First-principles data

WC run on CuAu3 (Pm-3m) (remark: doubtful) finished: density of electronic states g(E) within roughly 0.2 eV on either side of the Fermi level = 0.248 states/eV per atom, mean Fermi speed = 9.336 10⁵ m/s
LDA run on TaNbW2Mo2 (#38) finished: density of electronic states g(E) within roughly 0.2 eV on either side of the Fermi level = 0.486 states/eV per atom
PBE run on Li2CoCl4 (#65), biaxially strained by -1.5% in the (001) plane finished: V/N = 19.0 A^3/atom
EAM (force field) run on TaW (#65), +2.4% biaxial strain in (001), no Poisson relaxation finished: minimum optical phonon frequency ω_min at the Γ point (imaginary modes negative) = 99.59 cm^-1
HSE06@PBE run on Zn2InAl3O8 (Cm), -1% uniaxial strain along [100] finished: calculated min. direct gap = 3.999 eV
PBE run on RuCoSi4 (#166), external pressure of 8 GPa finished: density of electronic states g(E) within roughly 0.4 eV on either side of the Fermi level = 0.397 states/eV per atom
PBE run on Sc2Co3Pd3 (#194) finished: V/N = 14.7 A^3/atom
PET-MAD-S 1.6+D3(BJ) (machine-learned potential) run on HgZn5Te6 (#8), biaxially strained by -3% in the (100) plane finished: V/N = 27.8 A^3/atom
revTPSS run on PbSnSTe (P4/mmm) finished: bulk modulus B = 48 GPa
PBEsol run on As2Se (I41/amd) finished: unit-cell parameter a = 6.927 Å, lattice parameter c = 5.270 Å, density = 6.009 g/cm³, mean nearest-neighbour (NN) spacing = 2.628 Å
PBEsol run on manganese aluminium boride MAB phase finished: density of electronic states g(E) within roughly 0.2 eV on either side of the Fermi level = 0.548 states/eV per atom, spin polarization P close to the Fermi level = 30.57 %, highest spin moment of any atom = 0.412 Bohr magnetons [experimental value: ordered moment = 0.71 μB (for Mn, 1.6 K, neutron powder diffraction)]
r2SCAN run on LiV4Cd3O12 (#148) finished: highest spin moment of any atom = 0.970 Bohr magnetons